DFT results

TaRhCo2 in P4/mmm, No. 123 was studied in SevenNet-0 (machine-learned potential), where its shear modulus (Hill average) equals 53.93 GPa, its Young's modulus (Hill average) equals 149.7 GPa, its elastic constant C11 equals 304.4 GPa, its elastic constant C12 equals 203.8 GPa, its elastic constant C13 equals 185.6 GPa and its elastic constant C33 equals 261.0 GPa.
CaMnZnF6 in P-31c, No. 163 was studied in PBE+U, where its largest spin moment on one atom equals 4.680 μB.
InGaAlP3 in P3m1, No. 156 was studied in GGA-PBE, where its lattice constant a equals 3.995 Å, its lattice constant c equals 9.827 Å, its density equals 3.721 g/cm³ and its mean distance to the nearest neighbour equals 2.410 Å.
Within LAK, MoCoSi4 in R-3m, No. 166 (under 1.5 GPa) is found to have a calculated band gap of 0.00 eV.
Within GW (G0W0 from PBE), HfSnO4 in P-4m2, No. 115 is found to have a calculated smallest direct gap of 3.042 eV.
As measured, SnS (Pnma) has a volume of 24.54 Å³/atom (diffraction). alpha-tin monosulfide was studied in rVV10, where its volume equals 26.0 Å³ per atom.
Within GGA-PBEsol, Re2Si in P63/mmc, No. 194 (remark: without LO-TO splitting) is found to have a highest zone-center phonon frequency of 324 cm⁻¹.
Within PBE+D3(BJ), InVP2Cl2 in Pm, No. 6 is found to have a volume of 20.3 Å³ per atom.
Within rev-vdW-DF2, InGaAsCl in P3m1 is found to have a density of states within about 0.2 eV of the Fermi level of 0.261 states/eV per atom.
In5GaBi6 in P-4m2, No. 115 (-0.75% (100) biaxial strain) was studied in PET-OMAD-S (machine-learned potential), where its volume equals 28.3 Å³ per atom.
B2NP in P3m1, No. 156 was studied in GGA-PBE, where its volume equals 8.9 Å³ per atom.
Within r2SCAN+rVV10, CaSnO2 in P4mm, No. 99 is found to have a calculated smallest direct gap of 2.169 eV.